L12 lanthanum tristannide (Pm-3m, no. 221) / DFT (PBE) / theoretical band gap: 0.0 eV [measured: band gap 0 eV (a metal, no gap)]
zinc-blende beryllium selenide (F-43m, no. 216) / GW (G0W0 from PBE) / theoretical band gap: 3.7 eV [measured: band gap 4.3 eV (adamantine, 300 K)]
tetragonal PTO (P4mm, no. 99), under 8 GPa pressure / DFT (PBEsol) / theoretical band gap: 1.6 eV
rhombohedral AgPt (R-3m, no. 166), fixed PtCu cell / DFT (LDA) / theoretical band gap: 0.0 eV
2H-tin(IV) sulfide, -1.5% uniaxial strain parallel to [1-100] / DFT (LDA) / theoretical band gap: 1.0 eV [measured: SnS2 (P-3m1): band gap 2.2 eV (n-type)]
zinc-blende boron phosphide / DFT (r2SCAN) / theoretical band gap: 1.4 eV [measured: band gap 2.0 eV (zinc blende)]
chalcopyrite LGSe / PBE0 / theoretical band gap: 3.9 eV [measured: band gap 3.3 eV (powder, diffuse reflectance)]
beta-magnesium silicide, (001) plane strained biaxially by -2.25% / DFT (r2SCAN) / theoretical band gap: 0.3 eV [measured: unstrained Mg2Si (antifluorite, Fm-3m): band gap 0.77 eV (0 K, indirect)]